First-principles data

RbN₂ [Immm, orthorhombic], (100) face | r2SCAN meta-GGA | surface energy: 0.21 J/m2
PtSnTe [P2₁3, cubic] | HSE06 hybrid DFT | formation energy: -0.63 eV/atom
CdNi2TeO6 [R3] | r²SCAN+DMFT at 600 K | share of one kind of magnetic ion in the states at the poorer edge of the gap by DMFT: 0.00 %
CuGa₃P₂Se₂ [C2, monoclinic] | r2SCAN meta-GGA | density: 4.86 g/cm³ | energy above competing phases: 19 meV/atom | cohesive energy: 3.56 eV/atom
BaGdCuO₂(BO₃) [P4bm, tetragonal] | r2SCAN meta-GGA | bulk modulus: 119 GPa
Ba₃P₆O₆N₈ [P3̄, trigonal], (101̄0) face | r2SCAN meta-GGA | surface energy: 0.83 J/m2
zirconium nitride fluoride [P2₁/c, monoclinic] | AFQMC on cohesion (with the RPA's size correction) | cohesive energy by AFQMC: 6.775 eV per atom | share of the cohesive energy that comes from correlation: 34 %
Li2SrSiSe4 [I-42m], (110) surface | r²SCAN+rVV10 | surface energy: 0.56 J/m2
sodium oxide [Fm3̄m, cubic] | the RPA on the volume (on PBEsol's orbitals) | volume by the RPA: 14.15 Å³ per atom; vs observed: volume = 14.25 Å³/atom (diffraction)
Mn2InSn [I4mm] | r2SCAN meta-GGA | formation energy: -0.05 eV/atom
vanadium dioxide(M1) [P2₁/c, monoclinic] | r²SCAN+U | density: 4.66 g/cm³ | energy above competing phases: -17 meV/atom; vs observed: density = 4.65 g/cm³ (monoclinic, X-ray density)
delafossite PdRhO₂, (011̄2) face | r2SCAN meta-GGA | surface energy: 1.23 J/m2
sulvanite-type copper vanadium telluride | an optimally tuned hybrid with spin-orbit coupling | theoretical band gap: 1.02 eV
Tl₂MoF₅ [Pnma, orthorhombic] | derived from the RPA on the spins' coupling (on r²SCAN+U's orbitals) | lead of the best antiparallel order over parallel spins by the RPA: 26 meV per magnetic atom
Y₂SiSe [I4₁/amd, tetragonal], (100) face | r²SCAN+rVV10 | surface energy: 0.89 J/m2
nickel aluminate [Imma, orthorhombic] | r²SCAN+U | largest atomic moment: 1.67 μB | magnetisation: 0.00 T | lead of parallel spins over the best other order: -7 meV per magnetic atom
NaPd₃H₂ [P4/mmm, tetragonal] | r2SCAN meta-GGA | density: 8.44 g/cm³ | energy above competing phases: 47 meV/atom | cohesive energy: 3.17 eV/atom | states at Fermi level: 0.26 per eV per atom
Ba₂MnO₄ [I4/mmm, tetragonal] | r²SCAN+U | net magnetic moment: 0.00 μB/atom
Cs₂AgF₄ [Cmce, orthorhombic], (001) face | r2SCAN meta-GGA | surface energy: 0.23 J/m2
CaSc4O6 [Cmcm] | r2SCAN meta-GGA | volume: 11.6 Å³/atom
AgCuSe₂ [C2/m, monoclinic] | r²SCAN+rVV10 | theoretical band gap: 0.00 eV
Si2ON2 [Cmc21] | r²SCAN+rVV10 | net magnetic moment: 0.00 μB/atom
FeTh2N3 [Immm] | r2SCAN meta-GGA | net magnetic moment: 0.00 μB/atom
Zr5Co4Ni [P4/mmm] | PBEsol+DMFT at 600 K with a fixed double counting, paramagnetic | paramagnet's gap by DMFT: 0.0 eV | mass enhancement by DMFT: 1.64 | electronic heat capacity coefficient γ by DMFT, per formula unit: 40.2 mJ/(mol K²) | largest instantaneous local moment along one axis by DMFT: 1.52 μB | paramagnet's largest lasting local moment along one axis by DMFT: 0.53 μB
Mn₃B [Pnma, orthorhombic] | r2SCAN meta-GGA | volume: 10.8 Å³/atom
Cs₃SbH₂ [Pnma, orthorhombic] | r2SCAN meta-GGA | net magnetic moment: 0.00 μB/atom
potassium bismuth tungstate [C2/c, monoclinic], (010) face | r2SCAN meta-GGA | surface energy: 0.51 J/m2
YSb₃S₆ [P2₁/m, monoclinic], start: HSE06 | G0W0@HSE06 | least direct gap by G0W0 from HSE06: 1.83 eV | excess of the least direct gap over the band gap by G0W0 from HSE06: 0.00 eV
YSc₂O₄ [Cmcm, orthorhombic] | r2SCAN meta-GGA | shear modulus: 101.5 GPa | Young's modulus: 257 GPa
Co2ZnSi [P4/mmm] | r2SCAN meta-GGA | density: 8.06 g/cm³ | energy above competing phases: -6 meV/atom | cohesive energy: 4.17 eV/atom | states at Fermi level: 0.29 per eV per atom
Al2MoF9 [P-3m1] | r²SCAN+U | largest atomic moment: 1.75 μB | magnetisation: 0.00 T | lead of parallel spins over the best other order: -1 meV per magnetic atom
Ni2V4O9 [Cc], transition: Curie | HSE06 fit to orders, Monte Carlo | Curie temperature by the fit to orders in HSE06: 71 K